Calculated properties

We ran PBE+D3 on SiGeAs2O (P21) and found that its formation energy is -0.5 eV atom⁻¹. When the (001) surface of rock-salt PbSe (Fm-3m) (12.2 Å film) is calculated with GGA-PBEsol, the electron affinity (EA) is 3.6 eV. In experiments on PbSe (Fm-3m), the electron affinity is 4.2 eV. We ran vdW-DF-C09 on Al3P2As (100) (I-4m2) (film 5.9 angstroms in thickness) and found that its electron affinity (EA) is 5.1 eV. We ran PBEsol+D3(BJ) on a two-dimensional (2D) nanosheet of InS (C2/m) (1 monolayer) and found that its electron affinity (EA) is 3.8 eV. We ran GGA-PBE on TaSi4C5 (P3m1) and found that its density of states within about 0.4 eV of the Fermi energy is 0.215 states/eV per atom. We ran GGA-PBE on the (11-20) surface of Hg2Zn2S3Se (P3m1) (10.2 Å film) and found that its surface formation energy is 0.2 J m-2. We ran LDA on I substituting for Te in TeS3 (Im-3m) (1 in 8) and found that its density of states within about 0.4 eV of the Fermi energy is 0.583 states/eV per atom. When HfTiO4 (001) (P2/c) (film 10.2 angstroms in thickness) is calculated with HSE06, the calculated E_gap is 3.7 eV. Experiment gives HfTiO4 (orthorhombic, Pbcn) an optical gap of 3.42 eV (film, annealed, indirect allowed transition, XPS Hf:Ti 0.38:0.62, optical absorption). We ran r²SCAN+rVV10 on Se substituting for P (next to 2 Ga and 2 In) in In3GaP4 (Amm2) (under +2.25% of biaxial strain in the (001) plane, 1 in 16) (remark: doubtful: it includes the strain energy of another functional's geometry) and found that its energy of substitution is 0.2 eV. We ran GGA-PBEsol on Ta3CN2 (010) (Cm) (film 4.4 angstroms in thickness) and found that its surface formation energy is 3.4 J m-2. We ran HSE03 on thortveitite-type Y2Si2O7 (110) (film 16.1 angstroms in thickness) and found that its E_vac − E_VBM is 7.3 eV. We ran GGA-PBE on Si2CGe (P3m1) and found that its formation energy is 0.4 eV atom⁻¹. We ran r²SCAN+SOC on NbWCN (11-20) (P3m1) (film 8.7 angstroms in thickness) and found that its density of states within about 0.2 eV of the Fermi energy is 0.466 states/eV per atom. When GaAlN2 (11-20) (P3m1) (film 6.3 angstroms in thickness) is calculated with GGA-PBEsol, the electron affinity (EA) is 3.6 eV. We ran MACE-MPA-0 (machine-learned potential) on Ba substituting for Y (site 2 of 3) in Y6ScInN8 (C2/m) (1 in 12) and found that its energy of substitution is 5.0 eV. We ran GGA-PBEsol on HgCd2S2Se (11-20) (P3m1) (film 8.4 angstroms in thickness) and found that its E_vac − E_VBM is 5.7 eV. When a two-dimensional (2D) nanosheet of AlSe (C2/m) (1 monolayer) is calculated with MACE-MPA-0+D3(BJ) (machine-learned potential), the cleavage energy is 0.3 J m-2. We ran PBE+D3(BJ) on Ba substituting for Cs in CsRb3H4 (Pm-3m) (1 in 4) (remark: doubtful: it includes the strain energy of another functional's geometry) and found that its energy of substitution is 0.0 eV. When NiAs-type SnCu is calculated with GGA-PBEsol, the density of states within about 0.4 eV of the Fermi energy is 0.331 states/eV per atom. We ran GGA-PBE on a Bi-on-Pb substitution in MgAu2PbSn2 (R3m) (1 out of 4) and found that its density of states within about 0.4 eV of the Fermi energy is 0.378 states/eV per atom. We ran PBE+D3(BJ) on MoSTe (Cm) and found that its length of lattice vector a is 13.45 Å, its lattice parameter b is 3.325 Å, its lattice constant c is 9.890 Å, its crystallographic density Dx is 6.743 g/cm^3, its avg. NN distance rNN is 2.502 Å and its conventional unit-cell parameter β is 121.4 deg. We ran GGA-PBEsol on thiospinel NiCo2S4 and found that its density of states within about 0.4 eV of the Fermi energy is 0.520 states/eV per atom. We ran PET-MAD-S 1.6+D3(BJ) (machine-learned potential) on Pt4Tl2Bi3I3 (Cm) (remark: without LO-TO splitting) and found that its ω_max(Γ) is 154 cm⁻¹. We ran LDA on neutral O in an interstitial position in Hf4C3N (Pm-3m) (simulation box of 32 atoms) and found that its density of states within about 0.4 eV of the Fermi energy is 0.178 states/eV per atom. When a neutral Al monovacancy in Ga3AlO6 (R3) (simulation box of 40 atoms) is calculated with AM05, the total magnetization of the cell is 3 μB and the largest local magnetic moment (spin contribution) is 0.326 μB. When Hf2Ta3C5 (R-3m) is calculated with PET-OMat-S (machine-learned potential), the compression modulus is 277 GPa. When Al3InGa2P2Sb4 (C2) is calculated with LDA, the electron effective mass m* is 0.07 m_0. We ran GGA-PBEsol on a neutral Si monovacancy (next to 2 Ge and 2 Si) in SiGe (Cm) (simulation box of 36 atoms) and found that its calculated electronic gap between occupied and empty levels is 0.000 eV. We ran GGA-PBE on Ga4Al2AsN3P2 (C2) and found that its volume is 16 Å³ per atom. When a P-on-Se substitution (next to 3 Mg and 1 Zn) in MgZnSe2 (R3m) (x_P = 12.5%) is calculated with GGA-PBEsol (remark: doubtful), the total magnetization of the cell is 0.457 μB and the largest local magnetic moment (spin contribution) is 0.122 μB. When Heusler LiAg2Sn (110) (Fm-3m) (film 9.3 angstroms in thickness) is calculated with GGA-PBE, the density of states within about 0.2 eV of the Fermi energy is 0.285 states/eV per atom. When the (100) surface of MgZn4O5 (C2/m) (4.3 Å film) is calculated with LDA, the electron affinity (EA) is 5.2 eV. In the lab, Zn0.8Mg0.2O (P63mc) shows an electron affinity of 3.7 eV (film, UPS and UV-vis Tauc gap).